DFT results

r2SCAN predicts that KScAg₄O₄ in I4̄m2 (at 20 GPa) has a lattice constant a of 5.012 Å, a lattice constant c of 10.25 Å, a density of 7.473 g/cm³, a mean distance to the nearest neighbour of 2.063 Å, a shortest distance from Ag to its first shell of neighbours of 2.064 Å and a longest distance from Ag to its first shell of neighbours of 2.129 Å.
PBEsol predicts that Al₂CoCu in P4/mmm (+2.4% uniaxial strain along [110]) has a lattice constant a of 2.883 Å, a lattice constant c of 5.851 Å, a density of 6.024 g/cm³, a mean distance to the nearest neighbour of 2.471 Å, a shortest distance from Co to its first shell of neighbours of 2.446 Å and a longest distance from Co to its first shell of neighbours of 2.477 Å.
PBE+U predicts that melilite Sr₂FeSi₂O₇ has a lattice constant a of 8.213 Å and a lattice constant c of 5.195 Å.
PBE+D3(BJ) gives Bi₂Te₃ in R3̄m (-0.8% biaxial strain in the (0001) plane) a lattice constant a of 4.358 Å, a lattice constant c of 30.49 Å, a density of 7.954 g/cm³, a mean distance to the nearest neighbour of 3.098 Å, a shortest distance from Te to its first shell of neighbours of 3.063 Å and a longest distance from Te to its first shell of neighbours of 3.236 Å. Measurements on unstrained Bi2Te3 (R-3m) find a = 4.395 Å (diffraction). Measurements on unstrained Bi2Te3 (tetradymite, R-3m) find a density of 7.73 g/cm³.
PBEsol gives Pt a lattice constant a of 3.916 Å, a density of 21.57 g/cm³, a mean distance to the nearest neighbour of 2.769 Å and a shortest distance from Pt to another atom of 2.769 Å. In experiments on Pt (Fm-3m), a = 3.931 Å (fcc, 293 K) and the density is 21450 kg/m³ (cubic, 293 K).
r2SCAN predicts that NbP in I4₁md (-0.8% uniaxial strain along [110]) has a lattice constant a of 3.323 Å, a lattice constant c of 11.49 Å, a density of 6.486 g/cm³, a mean distance to the nearest neighbour of 2.528 Å, a shortest distance from Nb to its first shell of neighbours of 2.528 Å and a longest distance from Nb to its first shell of neighbours of 2.546 Å. As measured, unstrained NbP (NbAs type, I41md) has a = 3.33, c = 11.38 Å. As measured, unstrained NbP (tetragonal, I41md) has a density of 6.5 g/cm³ (298 K).
PBEsol predicts that TiIr₃O₈ in Cmmm (-2% uniaxial strain along [001]) has a lattice constant a of 6.440 Å, a lattice constant b of 6.472 Å, a lattice constant c of 6.084 Å, a density of 9.855 g/cm³, a mean distance to the nearest neighbour of 1.955 Å and a shortest distance from Ti to its first shell of neighbours of 1.947 Å.
LDA predicts that LaYSc2O6 in P-3m1 has a lattice constant a of 3.612 Å, a lattice constant c of 12.04 Å, a density of 5.049 g/cm³ and a mean distance to the nearest neighbour of 2.079 Å.
PBE gives MgCd₂O₃ in P3̄m1 (+1% biaxial strain in the (0001) plane) a lattice constant a of 3.275 Å, a lattice constant c of 8.049 Å, a density of 6.601 g/cm³, a mean distance to the nearest neighbour of 2.286 Å, a shortest distance from Cd to its first shell of neighbours of 2.367 Å and a longest distance from Cd to its first shell of neighbours of 2.393 Å.
PBEsol predicts that ordered Hf₀.₂₅Zr₀.₇₅O₂ in C2/m (-1.5% uniaxial strain along [010]) has a lattice constant a of 9.733 Å, a lattice constant b of 6.367 Å, a lattice constant c of 4.868 Å, a density of 6.386 g/cm³, a mean distance to the nearest neighbour of 2.078 Å and a shortest distance from O to its first shell of neighbours of 2.069 Å.
PBE+U gives Cs₂CuMn₃F₁₂ in R3̄m a lattice constant a of 7.646 Å and a lattice constant c of 17.94 Å.
r2SCAN predicts that La₃Ti₂N₃O₄ in I4̄m2 has a lattice constant a of 3.929 Å, a lattice constant c of 20.71 Å, a density of 6.425 g/cm³ and a mean distance to the nearest neighbour of 2.147 Å.
r2SCAN gives BaSr₂Ti₃O₉ in P4/mmm (-1.6% biaxial strain in the (001) plane) a lattice constant a of 3.879 Å, a lattice constant c of 11.95 Å, a density of 5.542 g/cm³, a mean distance to the nearest neighbour of 2.110 Å, a shortest distance from O to its first shell of neighbours of 1.939 Å and a longest distance from O to its first shell of neighbours of 2.047 Å.
PBE predicts that LiAlSn₂P₄ in I4̄ (at 3 GPa) has a lattice constant a of 5.605 Å, a lattice constant c of 11.36 Å, a density of 3.679 g/cm³ and a mean distance to the nearest neighbour of 2.401 Å.
PBEsol gives Sc3BSn in Pm-3m (-2% uniaxial strain along [111]) a lattice constant a of 4.583 Å, a density of 4.562 g/cm³, a mean distance to the nearest neighbour of 2.476 Å, a shortest distance from B to its first shell of neighbours of 2.292 Å, a longest distance from B to its first shell of neighbours of 2.292 Å and a mean transverse strain of 0.444 %. Experimentally, unstrained Sc3BSn (antiperovskite, Pm-3m) has a = 4.571 Å.
PBEsol gives NbSn2 in Fddd (+2.4% uniaxial strain along [001]) a lattice constant a of 5.594 Å, a lattice constant b of 9.759 Å, a lattice constant c of 19.52 Å, a density of 8.239 g/cm³, a mean distance to the nearest neighbour of 2.875 Å and a shortest distance from Nb to its first shell of neighbours of 2.813 Å. Measurements on NbSn2 (Fddd) find a = 5.648, b = 9.86, c = 19.127 Å (diffraction, on the paper's own axes). Measurements on unstrained NbSn2 (Fddd) find a density of 8.08 g/cm³.